Computed values

DFT (PBEsol) predicts that rhombohedral La2Au4CdGe (R-3m, #166) has a density of 11.73 g/cm3, a mean NN distance of 2.930 Å, an a of 4.786 Å, a c lattice constant of 26.76 Å and an average Cd-site bond length (8 nearest neighbors) of 3.046 Å.
DFT (PBEsol) predicts that CoAg2Cu (Ama2) (+2% uniaxial strain along [010]) has a density of states N(E) averaged over approximately E_F ± 0.2 eV of 0.746 states/eV per atom, a spin polarisation of the electronic states near the Fermi level of -56.39 %, a largest atomic spin magnetic moment of 1.576 μB, an energy relative to the unstrained structure of 1.488 meV/atom and a longitudinal stress in uniaxial tension (+) or compression (−) of 1.634 GPa.
SevenNet-l3i5 (machine-learned potential) predicts that tetragonal RbKNb2O6 (P4/mmm, #123) (+0.8% uniaxial deformation along [001]) has an energy relative to the unstrained structure of 0.914 meV/atom and a longitudinal stress in uniaxial tension (+) or compression (−) of 2.670 GPa.
When unstrained AuBr (I41/amd) is measured, a = 6.94, c = 9.252 Å (diffraction). When unstrained AuBr (phase not stated) is measured, the density is 7.9 g/cm³. PBE+D3(BJ) predicts that I-AuBr (I41/amd) (-1% biaxial strain in the (110) plane) has an a of 7.063 Å, a c lattice constant of 8.981 Å, a density of 8.213 g/cm3, a mean NN distance of 2.432 Å, a shortest center-to-vertex distance in the Br coordination polyhedron of 2.432 Å and a longest Br–X distance (X = first-shell neighbor) of 2.432 Å.
AM05 gives B2 lanthanum monotelluride a density of states N(E) averaged over approximately E_F ± 0.2 eV of 1.036 states/eV per atom and a Fermi velocity averaged over the Fermi surface of 3.746 10⁵ m/s.
DFT (PBEsol) predicts that wurtzite BeTe (P63mc) (+1.5% uniaxial strain along [11-20]) has a volume per atom of 22.3 A^3/atom.
MACE-MPA-0 (machine-learned potential) predicts that Fe5Co3 (C2/m) (-2.4% biaxial strain in the (001) plane) has a volume per atom of 11.4 A^3/atom.
When CoF2 (P42/mnm) is measured, the volume is 11.69 Å³/atom (diffraction). DFT (PBE) predicts that tetragonal cobaltous fluoride (P42/mnm, #136) has a volume per atom of 12.0 A^3/atom.
DFT (PBE) predicts that trigonal HfTaAlC (P-3m1, #164) (-2.4% uniaxial deformation along [0001]) has an average lateral strain of 0.605 %.
DFT (PBE) predicts that orthorhombic TlCuZrS3 (Cmcm, #63) has a volume per atom of 22.0 A^3/atom.
TPSS predicts that tetragonal CrTaN2 (P4/mmm, #123) (nonmagnetic calculation) (remark: doubtful: it includes the strain energy of another functional's geometry) has an energy difference ΔE relative to the ferromagnetically initialised solution of 554.6 meV per Cr atom.
DFT (PBEsol) predicts that orthorhombic MgPb2S2Se (Imm2, #44) (-1.5% biaxial strain parallel to (001)) has an a of 3.939 Å, a b of 5.785 Å, a c lattice constant of 12.44 Å, a density of 6.816 g/cm3, a mean NN distance of 2.741 Å and a shortest center-to-vertex distance in the Mg coordination polyhedron of 2.594 Å.
DFT (PBEsol) gives tetragonal TiTaO4 (P-421m, #113) a total magnetic moment per atom of 0.14 μB per atom.
MACE-MPA-0 (machine-learned potential) predicts that monoclinic Nb3WO8 (P2/m, #10) (under 10 GPa pressure) (remark: doubtful: it relaxed to a cell whose proportions differ from the given one's by over 8%) has a volume per atom of 11.7 A^3/atom.
PBE+D3(BJ) predicts that trigonal Mo3ReS5Se3 (P3m1, #156) (-1.6% biaxial strain parallel to (0001)) has a volume per atom of 17.7 A^3/atom.
DFT-LDA gives tetragonal SrCaZrTiO6 (I-4, #82) (-1% uniaxial deformation along [100]) an energy relative to the unstrained structure of 0.845 meV/atom and a longitudinal stress in uniaxial tension (+) or compression (−) of -2.232 GPa.
PET-OMAD-S (machine-learned potential) gives tetragonal Bi2TiAlO6 (P4/mmm, #123) (under 1.5 GPa pressure) a volume per atom of 11.3 A^3/atom.
HSE06@PBE gives monoclinic HfSnO4 (P21/c, #14) (uniaxial strain ∥ [001]: +3%, transverse dimensions constant) a theoretical E_g^dir of 4.066 eV.
DFT (PBEsol) predicts that an isolated sheet of zirconium disulphide has a theoretical E_g^dir of 1.622 eV.
DFT (PBE) predicts that monoclinic hafnium(IV) silicate (C2, #5) has a m_e* of 0.67 m_e.
MACE-MPA-0+D3(BJ) (machine-learned potential) predicts that orthorhombic SrPbZr2O6 (Pmm2, #25) (uniaxial strain ∥ [010]: -3.6%, transverse dimensions constant) has an energy relative to the unstrained structure of 15.93 meV/atom and a longitudinal stress in uniaxial tension (+) or compression (−) of -9.765 GPa.
PET-OMAD-S (machine-learned potential) gives orthorhombic GeCP2H5I3 (Amm2, #38) (remark: doubtful: it relaxed to a cell whose proportions differ from the given one's by over 8%; without LO-TO splitting) a highest Γ-point phonon frequency of 3058 1/cm.
WC predicts that an isolated sheet of iron dichloride has a total magnetic moment per atom of 1.33 μB per atom.
When ScN (Fm-3m) is measured, the band gap is 0.9 eV. PBE0 predicts that rock-salt ScN (Fm-3m) has a theoretical band-gap energy of 1.57 eV.